Q: What does WC give for Hg (P6/mmm) (-1.6% uniaxial strain along [0001])?
A: The mean Fermi velocity is 10.75 10⁵ m/s.

Q: What does PET-MAD-S 1.6 (machine-learned potential) give for Sn3GePb2 (No. 44)?
A: The lowest optical phonon at the zone centre (negative if imaginary) is 24.24 cm⁻¹.

Task: estimate the CHGNet 0.3.0 (machine-learned potential) result for orthorhombic LaScO3 (Pnma).
Answer: volume 14 Å³/atom
Experiment gives LaScO3 (Pnma) a volume of 13.31 Å³/atom (diffraction).

Q: What does PBEsol give for Ti3NbO8 (No. 25) (+2.25% [010]/[100] shear strain) (remark: doubtful)?
A: The density of states within about 0.4 eV of the Fermi level is 0.320 states/eV per atom.

Q: What does PBEsol give for silicon carbide (No. 186) (+0.5% biaxial strain parallel to (0001))?
A: The energy relative to the unstrained cell is 0.929 meV/atom and the mean in-plane stress, positive in tension is 2.922 GPa.

Task: estimate the PBEsol result for Li8GeO6 (No. 148) (+0.8% biaxial strain parallel to (0001)).
Answer: mean electron mass 0.64 m_e

Q: What does PET-MAD-S 1.6 (machine-learned potential) give for cubic cesium lead bromide (uniaxial strain ε = -3% along [110])?
A: The volume is 42 Å³/atom.
Experiment gives unstrained CsPbBr3 (Pm-3m) a volume of 40.45 Å³/atom (diffraction).

Q: What does r2SCAN give for RuSc2LaO6 (No. 146) (+6.75% [0001]/[1-100] shear strain)?
A: The net moment is 0.1 μB/atom.

Task: estimate the PBE result for Fe3Mn (No. 25) (+1.6% biaxial strain parallel to (010)).
Answer: volume 11 Å³/atom

Q: What does GFN1-xTB (tight binding) give for Zr3HfS8 (No. 121) (at 1 gigapascals)?
A: The volume is 21 Å³/atom.

Q: What does PBE give for NbTi3Ge4 (Pmmm)?
A: The theoretical band gap is 0.0 eV.

Task: estimate the PBE result for osmium diselenide (No. 58).
Answer: shear modulus (Hill average) 92.07 GPa, Young's modulus (Hill average) 226.6 GPa, Poisson's ratio (Hill average) 0.230, longitudinal speed of sound in a polycrystal 5.102 km/s and transverse speed of sound in a polycrystal 3.020 km/s

Task: estimate the vdW-DF-cx result for PbGe2SnTe5 (No. 156) (P3m1 configuration, 10% heteroatomic pairs).
Answer: theoretical band gap 0.0 eV

Q: What does PBEsol give for Ge3Si5C5Sn3 (R3m)?
A: The density of states within about 0.4 eV of the Fermi level is 0.117 states/eV per atom.

Q: What does PBEsol give for Ta4CrC5 (R-3m) (-1.5% biaxial strain in the (10-10) plane) (remark: doubtful)?
A: The density of states within about 0.2 eV of the Fermi level is 0.367 states/eV per atom, the largest spin moment on one atom is 1.643 μB and the energy relative to the unstrained cell is 9.907 meV/atom.

Task: estimate the PBEsol result for V4SnGe5 (No. 44) (lattice fixed to that of SnSi4Ge5) (remark: doubtful).
Answer: net moment 0.0 μB/atom